Computed values

Ni<sub>2</sub>AsPO<sub>8</sub> [Imm2, #44] | WC (remark: doubtful: the gap is so narrow that the bands may be crossed or inverted) | calculated energy gap: 0.02 eV
K<sub>2</sub>UO<sub>4</sub> [I4/mmm, #139], neutral potassium vacancy, pure-element reservoirs, 35-atom supercell | r2SCAN meta-GGA | defect formation energy: 4.30 eV
ZrSnS<sub>4</sub> [Pmc2<sub>1</sub>, #26], 2D sheet, number of layers: 1 | r2SCAN+D3(BJ) | E<sub>vac</sub> − E<sub>CBM</sub>: 6.26 eV
ScRhPtIn [I-4m2, #119], (100) facet, slab thickness = 10.7 Å | optB88-vdW | electronic density of states near the Fermi level (within about 0.2 eV): 0.438 states/eV per atom
La<sub>3</sub>Cu<sub>4</sub>P<sub>4</sub> [Immm, #71] | r2SCAN+D3(BJ)-ATM | electronic density of states near the Fermi level (within about 0.4 eV): 0.366 states/eV per atom
ordered PbS<sub>0.75</sub>Se<sub>0.125</sub>Te<sub>0.125</sub> [P2/m, #10] | DFT (PBEsol) | calculated HOMO-LUMO gap: 0.112 eV
MgBeSn<sub>2</sub>As<sub>4</sub> [I-4, #82] | r2SCAN meta-GGA | formation energy from the elements: -0.32 eV/atom
NiAs-type IrSn [P63/mmc], Zr substituting for Sn, 4.17% Zr | DFT (PBEsol) | electronic density of states near the Fermi level (within about 0.4 eV): 0.448 states/eV per atom
NbTa6W2 [Immm] | r2SCAN meta-GGA | ρ: 16.26 g cm⁻³ | mean distance to the closest neighbouring atom: 2.796 Å | unit cell dimension a: 3.255 Å | length of lattice vector b: 9.837 Å | length of lattice vector c: 9.863 Å | average distance from W to its 8 nearest neighbors: 2.793 Å
Fe<sub>6</sub>CoNi [R-3m, #166], neutral cobalt antisite on the iron site (next to 8 Fe), pure-element reservoirs, 32-atom supercell | r2SCAN meta-GGA | defect formation energy: -0.48 eV
ordered LaAl<sub>0.5</sub>In<sub>0.5</sub>Se<sub>2</sub> [Pm, #6] | DFT (PBEsol) | average volume per atom: 24.8 Å³ per atom
orthorhombic RhGe, (001) facet, slab thickness = 6.5 Å | r2SCAN meta-GGA | work function φ: 4.77 eV
SrIrGaO<sub>6</sub> [P312, #149], (11-20) facet, slab thickness = 10.3 Å | DFT-LDA | VBM depth below vacuum: 6.02 eV
MgPtIn [I4mm, #107] | DFT-LDA (remark: doubtful: it includes the strain energy of another functional's geometry) | formation energy from the elements: -0.56 eV/atom
ordered In<sub>0.5</sub>Al<sub>0.5</sub>N [P3m1, #156], neutral aluminum antisite on the indium site, pure-element reservoirs, 36-atom supercell | PET-OMat-S (machine-learned potential) | defect formation energy: -3.24 eV
Ga<sub>3</sub>SiCN<sub>3</sub> [Pm, #6] | HSE06 hybrid DFT | calculated largest eigenvalue gap in the neighborhood of the Fermi level: 3.882 eV | calculated HOMO-LUMO gap: 3.882 eV
SrLaAuSTe2 [Cmcm], (010) surface, 21.6 Å film | TM | VBM depth below vacuum: 3.71 eV
Ag<sub>3</sub>Au<sub>3</sub>In<sub>2</sub> [C2, #5] | r2SCAN meta-GGA | ρ: 12.92 g cm⁻³ | mean distance to the closest neighbouring atom: 2.911 Å | unit cell dimension a: 5.993 Å | length of lattice vector b: 16.41 Å | length of lattice vector c: 5.981 Å | cell angle beta (conventional cell): 91.18 degrees
Y2Au2In [P4/mbm], neutral Y vacancy, 30-atom cell, from the pure elements | GAM (remark: doubtful: it includes the strain energy of another functional's geometry) | defect formation energy: 2.12 eV
Zr<sub>2</sub>Te [C2/m, #12], neutral zirconium vacancy (next to 5 Te and 8 Zr), in the zirconium-rich limit, using a cell of 36 atoms | HSE06 hybrid DFT (remark: doubtful: it includes the strain energy of another functional's geometry) | defect formation energy: 1.56 eV
ZrCr<sub>2</sub>Al<sub>4</sub> [I4/mmm, #139] | DFT-LDA | electronic density of states near the Fermi level (within about 0.2 eV): 0.806 states/eV per atom
Ca<sub>2</sub>Pt<sub>2</sub>In [C2/c, #15] | PET-OMAD-S (machine-learned potential) | average volume per atom: 22.1 Å³ per atom
HfAu<sub>5</sub> [Cmmm, #65], (100) facet, slab thickness = 13.0 Å | DFT (PBEsol) | surface energy: 1.24 J m⁻²
LuVO4 [C2/c], Ga substituting for V, 1 in 4 | SCAN | calculated largest eigenvalue gap in the neighborhood of the Fermi level: 1.989 eV | calculated HOMO-LUMO gap: 0.497 eV; vs experiment: undoped LuVO4 (I41/amd): band gap 3.76 eV (optical absorption)